[r2SCAN] Fe5Co3Mn2 (P4/mmm): electronic DOS in a window of about ±0.2 eV centered on the Fermi energy = 0.458 states/eV per atom, spin polarisation in the vicinity of the Fermi level = 44.97 %, highest spin moment of any atom = 2.897 Bohr magnetons
[vdW-DF-C09] orthorhombic MnHfO2Br2 (Pmm2, No. 25): magnetization M = 0.00 μB/atom
[PBE] orthorhombic CdMnTe2 (Cmmm, No. 65), +1% equibiaxial strain in (100): computed band gap E_g = 0.00 eV; vs experiment: unstrained CdMnTe2 (alloy, F-43m): band gap = 2.2 eV (293 K, optical absorption edge)
[LDA] trigonal NiAl2 (P-3m1, No. 164): electronic DOS in a window of about ±0.2 eV centered on the Fermi energy = 0.404 states/eV per atom, average v_F = 6.035 10⁵ m/s
[PBEsol] hexagonal Zr3Si3N8 (P-6, No. 174): heat of formation = -1.17 eV per atom
[MACE-MPA-0 (machine-learned potential)] tetragonal Sn2TiTaO6 (P4/mmm, No. 123): minimum optical phonon frequency ω_min at the Γ point (imaginary modes negative) = -147.5 cm-1
[PBE+D3(BJ)] monoclinic Hg3Bi2S2Cl8 (C2/m, No. 12): unit cell dimension a = 13.08 Å, b lattice parameter = 7.454 Å, cell parameter along the c axis = 9.291 Å, theoretical density = 5.660 g/cm³, average nearest-neighbor distance = 2.604 Å, ∠(a, c) of the conventional cell = 117.6 °; vs experiment: a = 12.938, b = 7.383, c = 9.261 Å (on the paper's own axes); Hg3Bi2S2Cl8 (monoclinic): density = 5.744 g/cm³ (calculated from X-ray cell)
[HSE06@PBE] InGaN2 (Pmn21), +2% uniaxial strain along [010]: computed direct band gap = 1.174 eV; vs experiment: In0.5Ga0.5N (alloy, wurtzite, P63mc): band gap = 1.75 eV (film, 295 K, optical absorption)